Calculated properties

| Crystal | Symmetry | Theory | Remark | Formation energy [eV/atom] | lab value |
|---|---|---|---|---|---|
| D03 Mn3Si | - | LAK | - | -0.10 | formation enthalpy -103 kJ/mol (298 K) |
| NdTe2 | #129 | AM05 | - | -1.27 | - |
| chalcopyrite CuGaTe2 | - | LDA | - | -0.23 | formation enthalpy -168.2 kJ/mol |
| NbS2Cl2 | #12 | r2SCAN+rVV10 | - | -1.28 | - |
| Heusler Ni2TiSn | - | r²SCAN | - | -0.42 | formation enthalpy -187 kJ/mol, or -0.485 eV/atom (298 K, direct reaction calorimetry) |
| cubic CsPbCl3 | - | LAK | - | -1.87 | - |
| KEuPSe4 | #11 | PBE0 | - | -1.13 | - |
| chalcopyrite CdGeAs2 | - | r2SCAN+rVV10 | - | -0.13 | formation enthalpy -64.8 kJ/mol |
| layered Cs3Sb2I9 | - | LDA | - | -0.90 | - |
| CuH | P63mc | SCAN | - | 0.11 | formation enthalpy 21 kJ/mol (298 K, standard heat of formation) |
| paramelaconite (Cu4O3) | - | revTPSS | - | -0.39 | - |
| ErSi | #63 | LAK | - | -0.78 | - |
| rock-salt CaSe | #225 | HSEsol | - | -2.25 | formation enthalpy -368.4 kJ/mol |
| ZrIrSn | #190 | MACE-MPA-0 (a learned potential that was trained on PBE), at its own relaxed structure and not DFT's | - | -0.75 | - |
| BaSn5 | #191 | revPBE | - | -0.28 | - |
| Na2ZnSn2S6 | #43 | r²SCAN | - | -0.85 | - |
| type-II clathrate Na3Si17 | - | r2SCAN+D4 | - | -0.01 | - |
| SrAl2O4 | #4 | vdW-DF2 | - | -3.48 | formation enthalpy -2325 kJ/mol (298 K, Barin's thermochemical tables) |
| K2Cd(CN)4 | Fd-3m | r2SCAN+rVV10 | - | -0.11 | - |
| A15 V3Sn | Pm-3n | MACE-MPA-0 (a learned potential that was trained on PBE), at its own relaxed structure and not DFT's | - | -0.06 | formation enthalpy -66.9 kJ/mol (cubic, 298 K) |
| BeAl2O4 | Pnma | PBE0 | - | -3.10 | formation enthalpy -2280 kJ/mol (298 K) |
| Na2Be4(B2O5)(BO3)2 | #1 | r2SCAN+rVV10 | - | -2.73 | - |
| AgVO2(IO3)2 | #56 | B3LYP | it relaxed far from the starting structure | -0.83 | - |
| cubic BaZrO3 | Pm-3m | vdW-DF2 | - | -3.67 | formation enthalpy -1779.5 kJ/mol, or -3.6886 eV/atom (298 K) |